DFT results

When Na$_2$Sb$_2$Ni$_2$O$_7$ [#12] is calculated with PBE+U, the magnetic moment is 0.00 μB/atom.
We ran r²SCAN on Ru$_2$PbCaO$_6$ [#121] and found that its magnetic moment is 0.40 μB/atom.
When FeAs [Fm-3m] is calculated with AM05 (remark: not the ground state), the magnetic moment is 1.14 μB/atom.
When NiFe$_7$B$_4$ [#38] (under 2.5 GPa pressure) is calculated with GGA-PBE, the magnetic moment is 1.09 μB/atom.
When ilmenite nickel titanium trioxide (+2.4% strain applied along the [1$\bar{1}$00] axis) is calculated with PBE+U, the magnetic moment is 0.40 μB/atom. Experiment gives unstrained NiTiO3 (R-3) a saturation moment per atom of 0.446 μB (in a saturating field, 1.5 K, pulsed-field magnetisation).
When Zn$_3$Mn$_8$Y [#141] is calculated with GGA-PBE, the magnetic moment is 0.43 μB/atom.
When FeNi [#99] is calculated with GGA-PBEsol, the magnetic moment is 1.62 μB/atom. When FeNi (alloy, Fm-3m) is measured, the saturation moment per atom is 1.64 μB (magnetic induction).
When ZnPdPt$_3$Co$_3$ [#99] is calculated with GGA-PBE, the magnetic moment is 0.84 μB/atom.
We ran GGA-PBEsol on CaMnN2 [P63/mmc] (spins alternating (10-10) planes) and found that its magnetic moment is 0.00 μB/atom.
When Co$_3$Mg$_2$O$_5$ [#44] is calculated with r²SCAN, the magnetic moment is 0.90 μB/atom.
We ran GGA-PBE on Cr$_4$AlCuS$_8$ [#216] (biaxial ε$_∥$ = +1.5%, (001) plane) and found that its magnetic moment is 0.86 μB/atom.
When CaCoO2 [P4/mmm] is calculated with GGA-PBEsol (remark: doubtful), the magnetic moment is 0.49 μB/atom.
When PdFe5 [P-6m2] is calculated with revPBE, the magnetic moment is 2.19 μB/atom.
When an isolated sheet of VTiO$_4$ (+1.5% in-plane uniaxial strain perpendicular to the shortest lattice vector) is calculated with WC, the magnetic moment is 0.17 μB/atom.
When Na14Co2O9 [P-3] is calculated with r²SCAN, the magnetic moment is 0.24 μB/atom.
When NbCoAl2 [P4/mmm] (+1.5% shear strain between [110] and [001]) is calculated with GGA-PBEsol, the magnetic moment is 0.11 μB/atom.
When TiCsICl$_2$ [#123] (ε = -2.25% along [100], all other strain components zero) is calculated with GGA-PBE, the magnetic moment is 0.40 μB/atom.
When an isolated sheet of FeCa$_2$O$_3$Cl (biaxially strained in plane by +1%) is calculated with r²SCAN, the magnetic moment is 0.68 μB/atom.
When ScGdTe$_2$ [#166] (+1.6% strain applied along the [1$\bar{1}$00] axis) is calculated with GGA-PBEsol, the magnetic moment is 1.68 μB/atom.
We ran PBE+U on TaVMn$_3$O$_9$ [#4] and found that its magnetic moment is 0.93 μB/atom.
We ran PBE+U on Nb$_2$MnPb$_3$O$_9$ [#8] and found that its magnetic moment is 0.33 μB/atom.
When CaCu5-type Co$_5$La is calculated with LDA (VWN), the magnetic moment is 1.10 μB/atom. When it is measured, the saturation moment per atom is 1.21 μB.
We ran PBE+U on CaP2Cr2O8 [R-3] and found that its magnetic moment is 0.61 μB/atom.
We ran PBE+U on Cr$_4$BaO$_8$ [#148] and found that its magnetic moment is 0.77 μB/atom.